When unstrained In2O3 (R-3c) is measured, the volume is 12.61 Å³/atom (diffraction).
Q: What does LAK give for rhombohedral diindium trioxide ((0001) biaxial strain, ε = +3.6%)?
A: The V/N is 14 Å^3/atom.

Q: What does DFT-PBEsol give for face-centered cubic aluminium (ε_biax = +2% in the (001) plane, all other strains zero) (remark: doubtful)?
A: The strain energy Es is 8.558 meV per atom.

Q: What does PET-OMat-S (machine-learned potential) give for Fe2PdNi in Pmm2 (remark: without LO-TO splitting)?
A: The top zone-centre optical mode is 257 cm^-1.

Q: What does HSEsol give for Ca3SiSe in P3m1?
A: The computed energy gap is 1.4 eV.

Task: estimate the DFT (r2SCAN) result for gallium aluminum arsenide (Ga2AlAs3) in Imm2.
Answer: V/N 23 Å^3/atom

Task: estimate the DFT (LDA) result for 4H-Ag in P63/mmc (+2.4% biaxial strain in the (0001) plane, other dimensions held).
Answer: density of states N(E) averaged over approximately EF ± 0.2 eV 0.279 states/eV per atom and mean Fermi speed 13.38 10⁵ m/s

Q: What does DFT-PBEsol give for Pt4SiGe3 in Pm ((100) biaxial strain, ε = +2%)?
A: The density of states N(E) averaged over approximately EF ± 0.2 eV is 0.284 states/eV per atom, the strain energy Es is 8.124 meV per atom and the average in-plane stress (tensile positive) is 3.997 GPa.

Q: What does HSE06@PBE give for sodium metagermanate in Cmc21?
A: The computed lowest direct bandgap is 5.078 eV.